CaAuP (P63/mmc): theory against experiment

Volume
- experiment: 20.47 Å³/atom (diffraction)
- calculated, PET-OMAD-S (machine-learned potential): 20.23 Å³/atom
- calculated, GGA-PBEsol: 20.25 Å³/atom
- calculated, PET-MAD-S 1.6 (machine-learned potential): 20.92 Å³/atom
- calculated, MACE-MPA-0 (machine-learned potential): 20.88 Å³/atom
- calculated, GGA-PBE: 21.22 Å³/atom
- calculated, HSE: 20.87 Å³/atom
- calculated, SevenNet-l3i5 (machine-learned potential): 21.36 Å³/atom
- calculated, SCAN: 20.45 Å³/atom
- calculated, rSCAN: 20.95 Å³/atom
- calculated, rMS-RPBEl: 21.39 Å³/atom
- calculated, r²SCAN: 20.8 Å³/atom
- calculated, BEEF-vdW: 21.66 Å³/atom
- calculated, LDA: 19.76 Å³/atom
- calculated, TM: 20.27 Å³/atom

Lattice constant a
- experiment: 4.245 Å (diffraction)
- calculated, GGA-PBEsol: 4.23 Å
- calculated, r²SCAN: 4.262 Å

Lattice constant c
- experiment: 7.87 Å (diffraction)
- calculated, r²SCAN: 7.945 Å
- calculated, GGA-PBEsol: 7.839 Å